First-principles data

MnZr27Te26 (P-6m2), no spin by r2SCAN meta-GGA => average volume per atom 24.2 Å³/atom
CdZr (#123) by r2SCAN meta-GGA => average volume per atom 21.6 Å³/atom
AuPt4Mg (#65) by r2SCAN meta-GGA => average volume per atom 15.6 Å³/atom
Ga5La3O12 (#230) by DFT (PBEsol) => average volume per atom 12.6 Å³/atom
Sr4NaB3N6 (#229) by r2SCAN meta-GGA => average volume per atom 15.3 Å³/atom [lab value: volume 15.48 Å³/atom (diffraction)]
W5Ta3 (#229) by revTPSS => average volume per atom 16.3 Å³/atom
Ca2Mg2As2O (I4/mmm) by HSE06 hybrid DFT => average volume per atom 19.0 Å³/atom
Ga5CuTe8 (#111) by r2SCAN+rVV10 => average volume per atom 29.7 Å³/atom
MnNa2SiO4 (#7) by r2SCAN+U => average volume per atom 13.1 Å³/atom
GaBiSe (#62) by r2SCAN+rVV10 => average volume per atom 27.6 Å³/atom
wurtzstannite ZnCu2SiSe4 by r2SCAN+rVV10 => average volume per atom 20.9 Å³/atom
FeHg12Mg3S16 (#217) by r2SCAN+rVV10 => average volume per atom 24.5 Å³/atom
CuBe2GaS4 (I-42m) by PBE0 => average volume per atom 16.5 Å³/atom
Au2Pt (#139) by r2SCAN meta-GGA => average volume per atom 16.7 Å³/atom
InY2N (#194) by r2SCAN meta-GGA => average volume per atom 21.2 Å³/atom
ScTa2O6 (P321) by r2SCAN meta-GGA => average volume per atom 11.5 Å³/atom